{"compound": "hexagonal TlNi₂Se₃", "space_group": "P6̄m2, #187", "method": "r²SCAN", "formation energy per atom [eV atom⁻¹]": -0.34}
{"compound": "monoclinic Cd₅S₄Cl₂", "space_group": "Cm, #8", "method": "r2SCAN+rVV10", "atomic volume [Å³ per atom]": 25.9}
{"compound": "orthorhombic BaZrF₆", "space_group": "Cmme, #67", "method": "HSE", "calculated band gap [eV]": 8.72}
{"compound": "cubic KNiCl₃", "space_group": "Pm3̄m, #221", "method": "r2SCAN+U+rVV10", "calculated minimum direct band gap [eV]": 2.53}
{"compound": "tetragonal YScCu₄Si₄", "space_group": "P4/mmm, #123", "method": "GGA-PBE", "formation energy per atom [eV atom⁻¹]": -0.55}
{"compound": "Fe2VSi", "space_group": "Fm-3m", "method": "GGA-PBE", "largest atom-resolved magnetic moment [μ_B]": 0.82, "μ_0M [T]": 0.00, "abs(P(E_F)) [%]": 0.0, "energy change from FM to the most stable non-FM ordering [meV per magnetic atom]": -18}
{"compound": "SiH3I", "space_group": "Cmc21", "method": "HSE", "calculated band gap [eV]": 5.03}
{"compound": "tetragonal CsSn", "space_group": "I4̄, #82", "method": "r²SCAN", "formation energy per atom [eV atom⁻¹]": -0.35}
{"compound": "TlCuTe4", "space_group": "P212121", "method": "r2SCAN+rVV10", "magnetic moment per atom [μB per atom]": 0.00}
{"compound": "Li2CoS2", "space_group": "I212121", "method": "r²SCAN", "magnetic moment per atom [μB per atom]": 0.00}
{"compound": "tetragonal RbNa₂CoO₂", "space_group": "I4/mmm, #139", "method": "r²SCAN", "magnetic moment per atom [μB per atom]": 0.00}
{"compound": "rhombohedral Eu₇O₇Br₄", "space_group": "R3m, #160", "method": "GGA-PBE", "mass density [g/cm^3]": 6.31, "energy relative to the most stable decomposition products [meV atom⁻¹]": 34, "cohesive energy E_c [eV atom⁻¹]": 4.98, "density of states at the Fermi level [per eV per atom]": 2.34}
{"compound": "triclinic Li₁₁Sb₂N₇", "space_group": "P1, #1", "method": "the learned potential PET-MAD, at its own relaxed structure and not DFT's", "volume after relaxation with a machine learning potential [Å³ per atom]": 10.42, "E_f (MLIP energies, MLIP-relaxed geometries) [eV atom⁻¹]": -0.443, "ΔE_MLIP vs. competing phases (all phases MLIP-relaxed) [meV atom⁻¹]": 62}
{"compound": "LaLuO3", "space_group": "P21/m", "method": "HSE", "calculated minimum direct band gap [eV]": 5.64, "mass density [g/cm^3]": 8.28, "lab value": "LaLuO3 (perovskite, Pnma): optical gap = 5.6 eV"}
{"compound": "arsenopyrite FeAsS", "method": "GGA-PBE", "calculated minimum direct band gap [eV]": 0.86, "lab value": "band gap = 0.78 eV"}
{"compound": "β-FeB", "space_group": "Pnma, #62", "method": "r²SCAN", "atomic volume [Å³ per atom]": 8.1, "lab value": "volume = 8.23 Å³/atom (300 K, diffraction)"}
{"compound": "Tm2CuSb4", "space_group": "P-4m2", "method": "r²SCAN", "remark": "4f moments left out", "magnetic moment per atom [μB per atom]": 0.00}
{"compound": "triclinic LaAs₂", "space_group": "P1̄, #2", "method": "r²SCAN", "magnetic moment per atom [μB per atom]": 0.00}
{"compound": "monoclinic K₄CrAgAs₃", "space_group": "P2₁/m, #11", "method": "r²SCAN", "largest atom-resolved magnetic moment [μ_B]": 3.32, "μ_0M [T]": 0.00, "energy change from FM to the most stable non-FM ordering [meV per magnetic atom]": -149}
{"compound": "trigonal Au₃IrI₆", "space_group": "P312, #149", "system": "gap: HSE06, wavelength: 589, thickness: 500", "method": "HSE06 (with PBE's spin-orbit coupling added)", "calculated E_g^dir − E_g (with SOC) [eV]": 0.27}
{"compound": "rhombohedral KZn₂(BO₃)Br₂", "space_group": "R32, #155", "method": "r²SCAN", "mass density [g/cm^3]": 3.19, "energy relative to the most stable decomposition products [meV atom⁻¹]": -10, "cohesive energy E_c [eV atom⁻¹]": 4.28}
{"compound": "rhombohedral Mn₂Ni₄InSn", "space_group": "R3̄m, #166", "method": "GGA-PBE", "formation energy per atom [eV atom⁻¹]": -0.11}
{"compound": "monoclinic MgAl₂SiN₄", "space_group": "Pc, #7", "method": "r²SCAN", "mass density [g/cm^3]": 3.21, "energy relative to the most stable decomposition products [meV atom⁻¹]": 27, "cohesive energy E_c [eV atom⁻¹]": 5.56}
{"compound": "Ca2InCr3O8", "space_group": "R-3m", "method": "r2SCAN+U", "magnetic moment per atom [μB per atom]": 0.00}
{"compound": "tetragonal CsCrTe", "space_group": "P4/nmm, #129", "method": "r2SCAN+rVV10", "atomic volume [Å³ per atom]": 33.3}
{"compound": "monoclinic Cs₅Au₂Bi", "space_group": "Cm, #8", "method": "GGA-PBE", "mass density [g/cm^3]": 3.99, "energy relative to the most stable decomposition products [meV atom⁻¹]": 38, "cohesive energy E_c [eV atom⁻¹]": 1.82}
{"compound": "trigonal Ag₂HgSe₂", "space_group": "P3̄m1, #164", "method": "r2SCAN+rVV10", "formation energy per atom [eV atom⁻¹]": -0.09}
{"compound": "CsLiOs2O6", "space_group": "P63/mmc", "method": "r²SCAN", "formation energy per atom [eV atom⁻¹]": -1.36}
{"compound": "anti-Ruddlesden–Popper Ba₄As₂O", "space_group": "I4/mmm, #139", "method": "r2SCAN+rVV10", "shear modulus [GPa]": 25, "Young modulus [GPa]": 62}
{"compound": "monoclinic SrAlSiN₃", "space_group": "Cc, #9", "method": "an optimally tuned hybrid (PBE-based)", "short-range HFX fraction α_SR (tuned) [%]": 24.9, "mean-square spread of the Wannier orbital chosen for optimal tuning [Å²]": 1.71}
{"compound": "Li3Ba2Mg", "space_group": "P63/mmc", "method": "LDA", "mass density [g/cm^3]": 2.89, "density of states at the Fermi level [per eV per atom]": 1.03}
{"compound": "rhombohedral MgScAlO₄", "space_group": "R3m, #160", "method": "r²SCAN", "formation energy per atom [eV atom⁻¹]": -3.36}